First-principles data

We ran MACE-MPA-0 (machine-learned potential) on tetragonal CaO6PbRu2 (space group No. 123) and found that its K0 is 170 GPa.
We ran PET-OMat-S (machine-learned potential) on hexagonal gallium arsenide (space group No. 194) and found that its K0 is 74 GPa. When GaAs (zincblende, F-43m) is measured, the bulk modulus is 75.4 GPa.
We ran DFT-PBEsol on MgZnS2 (space group R3m) and found that its K0 is 67 GPa.
We ran CHGNet 0.3.0 (machine-learned potential) on cubic vanadium nitride (remark: doubtful: the cell's symmetry or starting geometry may have kept it from a lower structure) and found that its K0 is 220 GPa. As measured, VN (Fm-3m) has a bulk modulus of 267.7 GPa (film, from elastic constants measured by line-focus acoustic microscopy).
When cubic Al4As3Sb (space group No. 215) is calculated with PET-OMat-S+D3(BJ) (machine-learned potential), the K0 is 67 GPa.
When monoclinic HgSeSnTe (space group No. 6) is calculated with DFT (LDA), the K0 is 47 GPa.
We ran PET-MAD-S 1.6 (machine-learned potential) on trigonal Al6As3N2Sb (space group No. 156) and found that its K0 is 82 GPa.
When trigonal BiCl3I3Sb (space group No. 143) is calculated with PBE+D3(BJ), the K0 is 10 GPa.
We ran r²SCAN+rVV10 on rock-salt lead sulfide (Pmmn before relaxation) and found that its K0 is 61 GPa. In experiments on it, the bulk modulus is 59.3 GPa (galena, single crystal, 298 K, from single-crystal elastic constants).
When orthorhombic Ge2SSe (space group No. 31) is calculated with DFT (LDA), the K0 is 48 GPa.
When trigonal HfN2V (space group No. 164) is calculated with PET-OMat-S (machine-learned potential), the K0 is 233 GPa.
We ran DFT-PBEsol on L12 NbZn3 and found that its K0 is 140 GPa.